crystal, space group, case, theory, result, lab value
Zr3TaAl2C2, P3m1, -, DFT-r2SCAN, unit-cell edge length a 3.251 Å; lattice parameter c 14.41 Å; D_calc 6.707 g/cc; average distance from each atom to its closest neighbor 2.433 Å; shortest C–X distance (X in the first shell) 2.205 Å; maximum first-shell bond length around carbon 2.301 Å, -
KLaSn2O6, P4/mmm, at 10 GPa, DFT-r2SCAN, unit-cell edge length a 3.982 Å; lattice parameter c 8.036 Å; D_calc 6.666 g/cc; average distance from each atom to its closest neighbor 2.147 Å; shortest K–X distance (X in the first shell) 2.815 Å; maximum first-shell bond length around potassium 3.001 Å, -
Zn5S4Se, R3m, -, DFT-PBEsol, unit-cell edge length a 3.825 Å; lattice parameter c 46.98 Å; D_calc 4.469 g/cc; average distance from each atom to its closest neighbor 2.330 Å; shortest S–X distance (X in the first shell) 2.315 Å; maximum first-shell bond length around sulfur 2.335 Å, -
FeGaAlO4, Imma, -, PBE+U, unit-cell edge length a 5.794 Å; lattice parameter b 5.998 Å; lattice parameter c 8.381 Å, -
α-SnS, Pnma, +3% biaxial strain in the (100) plane, rev-vdW-DF2, unit-cell edge length a 11.12 Å; lattice parameter b 4.144 Å; lattice parameter c 4.447 Å; D_calc 4.885 g/cc; average distance from each atom to its closest neighbor 2.652 Å; shortest Sn–X distance (X in the first shell) 2.652 Å, "SnS (Pnma): a = 11.2, b = 3.987, c = 4.334 Å (diffraction, on the paper's own axes); unstrained SnS (Pnma): density = 5.08 g/cm³ (288 to 298 K)"
AlAsO4, I-4, uniaxially strained by -3% along [001], DFT-PBEsol, unit-cell edge length a 5.179 Å; lattice parameter c 7.338 Å; D_calc 2.800 g/cc; average distance from each atom to its closest neighbor 1.706 Å; shortest As–X distance (X in the first shell) 1.696 Å; maximum first-shell bond length around arsenic 1.696 Å, unstrained AlAsO4 (P3121): density = 3.25 g/cm³
Mo4Ag, Fmmm, uniaxially strained by +1.5% along [010], DFT-PBE, unit-cell edge length a 3.159 Å; lattice parameter b 4.491 Å; lattice parameter c 22.92 Å; D_calc 10.04 g/cc; average distance from each atom to its closest neighbor 2.706 Å; shortest Mo–X distance (X in the first shell) 2.696 Å, -
WMoSe4, -, two-dimensional crystal, DFT-PBEsol, unit-cell edge length a 3.271 Å; lattice parameter b 5.667 Å; average distance from each atom to its closest neighbor 2.520 Å; vertical height h between the lowest and highest atoms 3.340 Å; shortest Se–X distance (X in the first shell) 2.519 Å; maximum first-shell bond length around selenium 2.524 Å, -
Ti3VO8, Immm, +0.5% uniaxial strain along [010], DFT-PBE, unit-cell edge length a 5.878 Å; lattice parameter b 6.564 Å; lattice parameter c 6.566 Å; D_calc 4.228 g/cc; average distance from each atom to its closest neighbor 1.943 Å; shortest O–X distance (X in the first shell) 1.922 Å, -
TiNb2N3, P-3m1, -, DFT-PBE, unit-cell edge length a 3.060 Å; lattice parameter c 7.661 Å; D_calc 7.370 g/cc; average distance from each atom to its closest neighbor 2.168 Å, -
Nb3Mo3Co7, R3m, -, DFT (LDA), unit-cell edge length a 4.710 Å; lattice parameter c 25.20 Å; D_calc 10.07 g/cc; average distance from each atom to its closest neighbor 2.443 Å, -
BaPbZr2O6, Pmm2, "biaxial ε∥ = +3%, (001) plane", DFT (LDA), unit-cell edge length a 4.253 Å; lattice parameter b 8.498 Å; lattice parameter c 4.088 Å; D_calc 7.000 g/cc; average distance from each atom to its closest neighbor 2.194 Å; shortest O–X distance (X in the first shell) 2.004 Å, -